We ran HSE06@PBE on CsRbSn2Cl6 (P4/mmm, No. 123) and found that its calculated smallest direct gap is 1.087 eV.
When ScCuS2 (P3m1, No. 156) is calculated with DFT-r2SCAN, the calculated smallest direct gap is 1.861 eV. Experimentally, it has a smallest direct gap of 2.3 eV (optical absorption).
We ran GW (G₀W₀@PBE) on PbSiCl6 (P312, No. 149) (+2.25% shear strain between [11-20] and [0001]) and found that its calculated smallest direct gap is 5.574 eV.
We ran DFT-PBEsol on BaAlSiH (P3m1, No. 156) (-2.4% biaxial strain in the (0001) plane, other dimensions held) and found that its calculated smallest direct gap is 1.286 eV.
We ran HSE06@PBE on BaPbHf2O6 (I-42m, No. 121) and found that its calculated smallest direct gap is 4.777 eV.
We ran DFT-PBEsol on HfGe2SiO8 (C2/m, No. 12) (on the lattice of HfTi2SiO8) and found that its calculated smallest direct gap is 1.828 eV.
When bismoclite (BiOCl) (+1% uniaxial strain along [001]) is calculated with HSE06@PBE, the calculated smallest direct gap is 4.139 eV. Measurements on unstrained BiOCl (P4/nmm) find a smallest direct gap of 3.5 eV (298 K, optical absorption).
When sylvite (KCl) (-3.6% biaxial strain in the (001) plane, other dimensions held) is calculated with PBE+D3(BJ), the calculated smallest direct gap is 5.576 eV. As measured, unstrained KCl (Fm-3m) has a band gap of 8.7 eV.
When CsAuBr3 (I4/mmm, No. 139) (on the lattice of CsAuI3) is calculated with HSE06@PBE, the calculated smallest direct gap is 2.179 eV. In the lab, unstrained CsAuBr3 (distorted perovskite, I4/mmm) shows an optical gap of 1.6 eV (optical reflectivity).
We ran DFT (LDA) on SnPbSi2O8 (Pm, No. 6) and found that its calculated smallest direct gap is 0.824 eV.
We ran optB88-vdW on NaScHf2O6 (I-42m, No. 121) and found that its calculated smallest direct gap is 3.161 eV.
When Sr2HfSnO6 (P4/mmm, No. 123) (at 6 GPa) is calculated with DFT-r2SCAN, the calculated smallest direct gap is 4.904 eV.